Q: What does HSE06 hybrid DFT give for SnCdCu₂SeS₃ (space group Cm)?
A: The volume is 22.3 Å³/atom.

Task: estimate the DFT (PBEsol) result for BiScBa₂O₆ (space group R3̄) ((0001)-plane biaxial strain: +2%).
Answer: volume 14.9 Å³/atom

Task: estimate the PET-MAD-S 1.6 (machine-learned potential) result for Ir₆Zr₂HfSc₃ (space group C2/m).
Answer: volume 17.3 Å³/atom

Q: What does r2SCAN meta-GGA give for In2AlGaB2N6 (space group P1)?
A: The volume is 11.2 Å³/atom.

Q: What does PET-OMAD-S (machine-learned potential) give for Ge3Sn (space group C2/m)?
A: The volume is 25.6 Å³/atom.

Q: What does vdW-DF-C09 give for SnPb₂Mg₂S₅ (space group R3m) (-1.2% [0001] uniaxial strain)?
A: The volume is 22.5 Å³/atom.

Q: What does GFN1-xTB (tight binding) give for Sn₇Ge₄Si (space group P3m1)?
A: The volume is 29.2 Å³/atom.

Q: What does optB88-vdW give for BaSrSc2Se6 (space group Cm)?
A: The volume is 29.3 Å³/atom.

Task: estimate the PET-OMat-S (machine-learned potential) result for stannite-type copper manganese tin sulfide ((110)-plane biaxial strain: +0.5%).
Answer: volume 20.7 Å³/atom

Q: What does mBEEF give for VSrNO₂ (space group Ima2)?
A: The volume is 12.3 Å³/atom.

Task: estimate the PET-MAD-S 1.6 (machine-learned potential) result for CaCdSi (space group Cmcm).
Answer: volume 23.7 Å³/atom

Q: What does r2SCAN meta-GGA give for VTaSiC₃ (space group P3m1)?
A: The volume is 11.9 Å³/atom.

Task: estimate the AM05 result for Hf2ZrTiN4 (space group P-6m2).
Answer: volume 10.9 Å³/atom

Q: What does r2SCAN meta-GGA give for Ni₃Ta (space group Pm3̄m)?
A: The volume is 12.1 Å³/atom.
As measured, Ni3Ta (Pmmn) has a volume of 12.34 Å³/atom (diffraction).

Task: estimate the MS0 result for AgPN2 (space group I-42d) (at 16 GPa).
Answer: volume 10.2 Å³/atom

Q: What does rev-vdW-DF2 give for SrMgCu (space group P4/nmm)?
A: The volume is 25.9 Å³/atom.

Q: What does DFT (PBEsol) give for AuZr (space group P4/nmm)?
A: The volume is 19.3 Å³/atom.

Task: estimate the Stillinger-Weber (force field) result for hexagonal zinc sulphide (-0.8% [112̄0] uniaxial strain).
Answer: volume 19.7 Å³/atom
Measurements on unstrained ZnS (P63mc) find a volume of 19.81 Å³/atom (diffraction).

Q: What does PET-OMat-S (machine-learned potential) give for Pt₂BaAs (space group I4̄2d) (at p = 0.5 GPa)?
A: The volume is 28.3 Å³/atom.

Q: What does r2SCAN meta-GGA give for RbNaCdSnCl6 (space group R3)?
A: The volume is 28.8 Å³/atom.

Task: estimate the PET-OMat-S+D3(BJ) (machine-learned potential) result for In3GaAlSb5 (space group Cm).
Answer: volume 32.5 Å³/atom

Q: What does r2SCAN meta-GGA give for Rb2LaBiTe3S (space group Pm)?
A: The volume is 38.1 Å³/atom.

Q: What does SevenNet-0+D3(BJ) (machine-learned potential) give for CsKH2Cl4 (space group I422)?
A: The volume is 26.2 Å³/atom.

Q: What does HSE06 hybrid DFT give for D019 SnFe₃ (space group P6₃/mmc) (-1% [11̄00] uniaxial strain)?
A: The volume is 14.8 Å³/atom.
Experiment gives unstrained SnFe3 (P63/mmc) a volume of 13.98 Å³/atom (diffraction).